## AlMo (I4_1/amd, tetragonal)
SCAN+rVV10 results
calculated band gap E_g: 0.00 eV

## PtMoTe4 (C2/m, monoclinic)
SCAN results
remark: doubtful: it includes the strain energy of another functional's geometry
formation energy per atom: -0.19 eV per atom

## Zr10CrW (P-1, triclinic)
DFT (r2SCAN) results
cell volume per atom: 21.5 Å³ per atom

## Cs2CoSeSF (Cm, monoclinic), -1% uniaxial strain along [11-20]
DFT-PBEsol results
remark: doubtful: it relaxed to a cell whose proportions differ from the given one's by over 8%
electron band mass: 0.80 m_0

## LiCoSi2O6 (R3, rhombohedral)
DFT-PBEsol results
formation energy per atom: -2.21 eV per atom

## SrBi2O6 (P-31m, trigonal), +3% uniaxial strain along [11-20], other dimensions held
DFT (r2SCAN) results
median photon energy of the optical transitions: 7.180 eV
strain-induced change in total energy: 7.302 meV per atom
axial stress under uniaxial loading (tensile positive): 5.123 GPa

## ordered Na0.25Li0.75O (P1, triclinic), P1 order
SevenNet-0+D3(BJ) (machine-learned potential) results
Debye temperature Θ_D from the average sound velocity: 511.1 K

## ordered Cs0.25Rb0.25Li0.5Br (Imm2, orthorhombic), +3.6% shear strain between [100] and [010]
DFT-PBEsol results
strain-induced change in total energy: 0.668 meV per atom
shearing stress: 0.186 GPa

## yttrium fluoroselenide (C2/m, monoclinic)
DFT-PBEsol results
hole eff. mass (directional harmonic avg.): 0.806 m_0

## Sc4RhCu2In (R-3m, rhombohedral), +1.5% shear strain between [0001] and [1-100]
DFT-PBEsol results
D(E) averaged from about 0.2 eV below to about 0.2 eV above E_F: 0.665 states/eV per atom
strain-induced change in total energy: 0.456 meV per atom
shearing stress: 0.547 GPa

## Cd3Zn3Se5Te (P3m1, trigonal), -0.8% biaxial strain in the (0001) plane
DFT-PBEsol results
electron band mass: 0.06 m_0

## Sc3Co2Zn (P4/mmm), spins ferromagnetic
DFT-PBEsol results
remark: doubtful
magnetic moment: 0.06 Bohr magnetons per atom

## Zr2CrAu (P4/mmm, tetragonal), on the lattice of Zr2MoAu
AM05 results
D(E) averaged from about 0.2 eV below to about 0.2 eV above E_F: 1.042 states/eV per atom
average Fermi velocity: 3.048 10⁵ m/s

## ordered Mg0.5Cd0.5Se (Amm2, orthorhombic)
r2SCAN-L results
cell volume per atom: 28.7 Å³ per atom

## Y3As2Bi (P-3m1), P-3m1 order with 17% unlike pairs
DFT-PBEsol results
formation energy per atom: -1.36 eV per atom

## CsMg2Cd2As3 (P-4m2, tetragonal)
WC results
cell volume per atom: 26.6 Å³ per atom

## VPtSSe3 (P3m1, trigonal), on the lattice of TaPtSSe3
DFT (r2SCAN) results
magnetic moment: 0.17 Bohr magnetons per atom

## monoclinic Cu2GeS3 (Cc)
HLE17 results
calculated band gap E_g: 0.75 eV
measured: band gap 1.59 eV (exciton photoluminescence)

## Hf2TiMo3C2 (P3m1, trigonal)
PET-OMat-S (machine-learned potential) results
formation energy per atom: -0.19 eV per atom

## NaCdCO3F (P-6m2)
PBEsol+D3(BJ) results
calculated band gap E_g: 2.26 eV

## InBiS2 (C2/m), at 6 GPa
SevenNet-0 (machine-learned potential) results
cell volume per atom: 23.3 Å³ per atom

## YScO3 (Pmn21)
DFT-PBEsol results
cell volume per atom: 11.4 Å³ per atom

## ordered Hg0.5Mg0.25Zn0.25Se (Aem2, orthorhombic)
PET-MAD-S 1.6 (machine-learned potential) results
bulk modulus B_0: 50 GPa

## Hf4FeCu3 (P4/mmm, tetragonal)
SevenNet-0 (machine-learned potential) results
frequency of the lowest Γ-point optical mode (negative values denote imaginary frequencies): 40.70 cm^-1